Calculated properties

crystal, space group, system, theory, result, observed
SrCuAsF, No. 129, -, r2SCAN+rVV10, minimum plasma energy over polarizations 0.39 eV; second-largest principal plasma energy ħω_p as a fraction of the largest 1; solar absorptance of a flat surface 60 %; visible light transmission (VLT) at 10 nm film thickness 79 %; localised surface plasmon Q factor (−ε_1/ε_2) for 1064 nm light 3.47; R(1064 nm) 68 %, -
Na₂B₁₄P₂O₅N₁₄H₂, No. 2, -, r2SCAN+rVV10, magnetic moment per atom 0.00 μ_B/atom, -
BP, R3m, (11-20) surface, r2SCAN+rVV10, surface energy per unit area 2.08 J/m², -
TmH₂, No. 225, "wavelength: 555, thickness: 200", DFT-PBEsol, variation of reflectance R with polarisation at 555 nm 0 points, -
CsIO₃, No. 160, -, DFT-HSE06, calculated direct gap E_g^dir 4.11 eV; calculated energy gap including spin-orbit interaction 3.89 eV, band gap 4.2 eV (powder)
CsVN₂, No. 71, (100)-oriented surface, DFT-r2SCAN, surface energy per unit area 0.28 J/m², -
RbKMgCl₄, No. 62, -, DFT-r2SCAN, electronic dielectric permittivity ε_el (r2SCAN meta-GGA) 2.07, -
anticotunnite Li₂O, -, -, DFT-HSE06, calculated E_g 7.49 eV, Li2O (Fm-3m): band gap 8.0 eV